Simulation summary

Compound; Symmetry; Case; Theory; Remark; top zone-centre optical mode [1/cm]; measured
Os9O10; P-1; -; MACE-MPA-0 (machine-learned potential); without LO-TO splitting; 493; -
Li2PdBr6; R-3, no. 148; -; LDA; without LO-TO splitting; 291; -
RuCo6Ni2; Immm, no. 71; -; MACE-MPA-0 (machine-learned potential); without LO-TO splitting; 243; -
MgAg2Sn; P4/mmm, no. 123; -; LDA; without LO-TO splitting; 235; -
AuInSn; C2/m; -; PET-OMat-S (machine-learned potential); without LO-TO splitting; 132; -
AgCdF3; Pm-3m, no. 221; -; LDA; without LO-TO splitting; 570; -
Ag3Rh3Ir6Al4; Cm, no. 8; -; r2SCAN; without LO-TO splitting; 356; -
Ge5Si4C3; Pm, no. 6; -; SevenNet-0 (machine-learned potential); without LO-TO splitting; 969; -
KBiSeTe; R3m; -; PET-MAD-S 1.6 (machine-learned potential); without LO-TO splitting; 143; -
K2HgSe2; C2/m, no. 12; -; PBEsol; without LO-TO splitting; 259; -
Ti3Fe4In; P4/mmm, no. 123; -; SevenNet-l3i5 (machine-learned potential); without LO-TO splitting; 318; -
YAuO2; P63/mmc, no. 194; +1% biaxial strain parallel to (0001); PBEsol; without LO-TO splitting; 682; -
Pb4Ga4GeS12; P-421c, no. 114; -; PET-OMAD-S (machine-learned potential); without LO-TO splitting; 396; -
HfNb3Co8Ru4; Pm-3m, no. 221; -; SevenNet-l3i5 (machine-learned potential); without LO-TO splitting; 189; -
Co2CuSn; Fm-3m, no. 225; -; PBEsol; without LO-TO splitting; 253; -
Ni3Ir; Immm, no. 71; -; MACE-MPA-0 (machine-learned potential); without LO-TO splitting; 268; -
BaLaKS3; Cmcm, no. 63; -; MACE-MPA-0 (machine-learned potential); without LO-TO splitting; 257; -
IrNi3Cu2; P-3m1, no. 164; -; PET-OMat-S (machine-learned potential); without LO-TO splitting; 263; -
Ba4Pd4Li3CuZn4; R3m; -; PBEsol; without LO-TO splitting; 365; -
Mo2S2SeTe; P3m1, no. 156; -; MACE-MPA-0+D3(BJ) (machine-learned potential); without LO-TO splitting; 422; -
NbPdNi2Si4; Pm, no. 6; -; SevenNet-l3i5 (machine-learned potential); without LO-TO splitting; 437; -
tetragonal CsO2; I4/mmm; +2.4% biaxial strain in the (001) plane; PBEsol; without LO-TO splitting; 1190; unstrained CsO2 (I4/mmm): highest zone-centre phonon = 1137 cm⁻¹ (300 K, Raman)
beta-BBO; -; +2% uniaxial deformation along [0001]; PBEsol; without LO-TO splitting; 1517; -
MgHgSn2As4; I-4; -; WC; without LO-TO splitting; 293; -